First-principles data

When seifertite (SiO₂) (#60) is calculated with GGA-PBEsol, the cell volume per atom is 7.7 Å^3/atom. Measurements on SiO2 (P3221) find a volume of 12.54 Å³/atom (diffraction).
When Cd5SSe4 (R3m) is calculated with Stillinger-Weber (force field), the cell volume per atom is 27.1 Å^3/atom.
When cubic BSb is calculated with SevenNet-l3i5 (machine-learned potential), the cell volume per atom is 18.4 Å^3/atom.
When Pb2SSe (Cm) is calculated with GGA-PBE, the cell volume per atom is 29.7 Å^3/atom.
When Co₂Ni₂GeSi₃ (#6) is calculated with PET-OMat-S (machine-learned potential), the cell volume per atom is 12.3 Å^3/atom.
When ZrTiGeSi3 (C2) is calculated with PET-MAD-S 1.6 (machine-learned potential), the cell volume per atom is 15.8 Å^3/atom.
We ran PET-OMat-S+D3(BJ) (machine-learned potential) on Mg₂Hg₂Se₃S (#42) and found that its cell volume per atom is 26.6 Å^3/atom.
When Pt₃NiGe₂Si₂ (#6) is calculated with PET-OMat-S (machine-learned potential), the cell volume per atom is 15.3 Å^3/atom.
When VCrPt₄ (#12) is calculated with GGA-PBE (remark: not the ground state), the cell volume per atom is 14.6 Å^3/atom.
When MgZn₃O₄ (#6) is calculated with SevenNet-0 (machine-learned potential), the cell volume per atom is 12.4 Å^3/atom.
We ran GGA-PBEsol on ScB₂ (#65) and found that its cell volume per atom is 9.8 Å^3/atom. As measured, ScB2 (P6/mmm) has a volume of 10.08 Å³/atom (diffraction).
We ran PET-OMat-S+D3(BJ) (machine-learned potential) on MoSeTe (P63mc) and found that its cell volume per atom is 21.8 Å^3/atom.
When Ge4SSe3 (Pm) is calculated with r²SCAN+rVV10, the cell volume per atom is 23.0 Å^3/atom.
When L10 PdPt (P4/mmm) is calculated with SevenNet-0 (machine-learned potential), the cell volume per atom is 15.6 Å^3/atom.
We ran GGA-PBE on Ge₂N₂O (#36) and found that its cell volume per atom is 14.4 Å^3/atom. Experiment gives Ge2N2O (Cmc21) a volume of 13.68 Å³/atom (diffraction).
When HoN (#225) is calculated with GGA-PBEsol, the cell volume per atom is 13.7 Å^3/atom. In the lab, it shows a volume of 14.47 Å³/atom (diffraction).
When Ba2Sr4PbSnO2 (P-4m2) is calculated with LDA, the cell volume per atom is 27.5 Å^3/atom.
When inverse perovskite Sc₃InC is calculated with GGA-PBE, the cell volume per atom is 18.9 Å^3/atom.
We ran GGA-PBEsol on zinc-blende GaSb (F-43m) and found that its cell volume per atom is 28.6 Å^3/atom.
When MnP-type NiSi is calculated with GGA-PBE, the cell volume per atom is 12.2 Å^3/atom. Experimentally, NiSi (Pnma) has a volume of 12.10 Å³/atom (diffraction).
When B19 MoIr (Pmma) is calculated with GGA-PBE, the cell volume per atom is 15.0 Å^3/atom. Measurements on it find a volume of 14.64 Å³/atom (diffraction).
When CaPbTi2O6 (Pmm2) is calculated with GGA-PBE, the cell volume per atom is 13.6 Å^3/atom.
We ran PET-OMat-S (machine-learned potential) on WMoGe2Si2 (C2/m) and found that its cell volume per atom is 14.5 Å^3/atom.
We ran PET-OMAD-S+D3(BJ) (machine-learned potential) on Bi₂Sb₂Te₅Se (#6) and found that its cell volume per atom is 29.8 Å^3/atom.